Calculated properties

formula; space group; system; theory; remark; result; measured
C6Si5Sn; Cm; +1.2% (001) biaxial strain; PBE; -; effective mass of electrons 0.29 m₀; -
ordered Mg0.75Cd0.25O; P2/m; -; LDA; doubtful: it includes the strain energy of another functional's geometry; formation energy per atom -2.36 eV/atom; -
hexagonal B2Re; P6_3/mmc; uniaxial strain ∥ [1-100]: +1%; r2SCAN; without LO-TO splitting; ω_max(Γ) 796 cm-1; -
ordered AlP0.5As0.5; R3m; +1.5% biaxial strain parallel to (0001), zero out-of-plane strain; GFN1-xTB (tight binding); -; "strain-induced change in total energy 4.832 meV per atom; avg. in-plane stress (+ = tension) 2.319 GPa"; -
Al3PAs2; Imm2; on the lattice of Ga3PAs2; PBE; -; "nearest-neighbor distance averaged over all atoms 2.423 angstrom; average Al-site bond length (4 nearest neighbors) 2.453 angstrom"; -
Ge2FeVO6; C2/c; -; PBE+U; -; formation energy per atom -2.04 eV/atom; -
O4SiV; I4_1md; -; HSE06+D3(BJ)-ATM; -; calculated band gap 2.88 eV; -
paraelectric LiNbO3; R-3c; under 8 GPa; PBE; -; calculated Eg^dir 2.786 eV; LiNbO3 (R3c) at ambient pressure: smallest direct gap = 4.12 eV (optical absorption)